Calculated properties

1. Sc3Pt2Ga in Immm: r2SCAN lattice parameter a 3.517 angstrom, unit cell dimension b 4.358 angstrom, c-axis lattice parameter 14.64 angstrom, density 8.804 g cm⁻³, mean nearest-neighbor separation 2.713 angstrom, average distance from Ga to its 12 nearest neighbors 2.968 angstrom
2. hexagonal GaPdMg in P$\bar{6}$m2, hexagonal: WC mean density of states in a window of roughly ±0.2 eV centred on E$_{F}$ 0.276 states/eV per atom, mean magnitude of the group velocity on the Fermi surface 9.097 10⁵ m/s
3. monoclinic K$_{5}$YBa$_{2}$S$_{6}$ in C2/m, monoclinic: r2SCAN transverse wave speed c$_{T}$ in a polycrystalline solid 1.601 km/s, θ$_{D}$ from elastic constants 164.2 K
4. Na2RhO2F in P-3m1: PET-OMat-S (machine-learned potential) (remark: without LO-TO splitting) highest phonon wavenumber at q = 0 (without LO–TO splitting) 492 cm-1
5. chalcopyrite TlCuSe$_{2}$: SevenNet-0 (machine-learned potential) E$_{f}$ -0.24 eV per atom [lab value: formation enthalpy -98 kJ/mol, or -0.254 eV per atom (at 298 K, by electromotive force measurements)]
6. monoclinic SrBaN6Cl2 in Pm: LDA (remark: doubtful: it includes the strain energy of another functional's geometry) E$_{f}$ -1.18 eV per atom
7. cubic GaIn$_{3}$ in Pm$\bar{3}$m, cubic: BEEF-vdW E$_{f}$ 0.04 eV per atom
8. monoclinic AlGaIn2P4 in Cm, -3.6% biaxial strain in the (100) plane: PBEsol E$_{strained}$ − E$_{unstrained}$ 30.69 meV per atom, mean in-plane stress σ$_{∥}$ (positive = tensile) -6.269 GPa
9. beta-oxalic acid (C$_{2}$H$_{2}$O$_{4}$): GW (G0W0 from HSE06) theoretical E$_{gap}$ 7.36 eV
10. ErPtBi in F-43m, -2% biaxial strain in the (001) plane: PBEsol mean magnitude of the group velocity on the Fermi surface 0.675 10⁵ m/s, electron spin polarization in an energy window around E$_{F}$ -90.82 %, highest spin moment of any atom 2.636 Bohr magnetons, mean in-plane stress σ$_{∥}$ (positive = tensile) -3.138 GPa
11. HfSn4S6Se4 in P3m1, -0.75% biaxial strain in the (0001) plane: r2SCAN+D3(BJ) lattice parameter a 3.684 angstrom, c-axis lattice parameter 30.40 angstrom, density 5.397 g cm⁻³, mean nearest-neighbor separation 2.605 angstrom, minimum first-shell distance around Se 2.652 angstrom, first-shell Se bond distance (max.) 2.669 angstrom
12. orthorhombic AlMg$_{2}$Si in Amm2, orthorhombic: r2SCAN-L average volume per atom 19.5 Å^3/atom
13. tetragonal Al$_{5}$Ru in I4/mcm, tetragonal: SevenNet-l3i5 (machine-learned potential) Hill-averaged shear modulus G$_{H}$ 28.77 GPa, Young's modulus (Voigt–Reuss–Hill average) 79.07 GPa, single-crystal elastic constant C11 132.9 GPa, single-crystal elastic constant C12 89.68 GPa, single-crystal elastic constant C13 74.95 GPa, single-crystal elastic constant C33 208.2 GPa
14. cubic Co$_{4}$RhNb in F$\bar{4}$3m, cubic: r2SCAN E$_{f}$ -0.17 eV per atom
15. orthorhombic AlGa$_{2}$BP$_{4}$ in Amm2, orthorhombic: r2SCAN+D4 theoretical direct band gap 1.213 eV
16. cubic GaAgCs$_{2}$Cl$_{6}$ in Fm$\bar{3}$m, cubic: SCAN average volume per atom 26.8 Å^3/atom
17. trigonal Al$_{3}$P$_{2}$As in P3m1, trigonal, ε = +1.5% along [1$\bar{1}$00], all other strain components zero: r2SCAN+rVV10 theoretical direct band gap 2.756 eV
18. Heusler GaCo$_{2}$Fe, -0.75% uniaxial strain parallel to [111]: PBEsol (remark: without LO-TO splitting) highest phonon wavenumber at q = 0 (without LO–TO splitting) 274 cm-1
19. tetragonal Al$_{4}$GaAs$_{4}$Sb in I$\bar{4}$m2, tetragonal: MS-PBEl E$_{f}$ -0.42 eV per atom
20. O3-NaCoO2 in R-3m, -1% biaxial strain in the (0001) plane: PBEsol average volume per atom 9.2 Å^3/atom
21. orthorhombic HfGe$_{2}$TiO$_{8}$ in Cmmm, orthorhombic: HSE06+BSE refractive index at 589 nm including excitonic effects 2.237
22. hexagonal Al$_{3}$CoY$_{3}$Si$_{2}$ in P$\bar{6}$2m, hexagonal: HSE06 average volume per atom 18.7 Å^3/atom
23. monoclinic TaInO$_{4}$ in C2/m, monoclinic, +1.5% uniaxial strain parallel to [010]: r2SCAN+D3(BJ) average volume per atom 14.2 Å^3/atom [lab value: unstrained TaInO4 (P2/c): volume 11.98 Å³/atom (diffraction)]
24. tetragonal NbAlBa$_{2}$O$_{6}$ in P4/mmm, tetragonal: PBEsol Hill-averaged shear modulus G$_{H}$ 110.8 GPa, Young's modulus (Voigt–Reuss–Hill average) 272.8 GPa, ν$_{H}$ 0.231, longitudinal sound velocity v$_{l}$ (polycrystalline) 7.020 km/s, transverse wave speed c$_{T}$ in a polycrystalline solid 4.151 km/s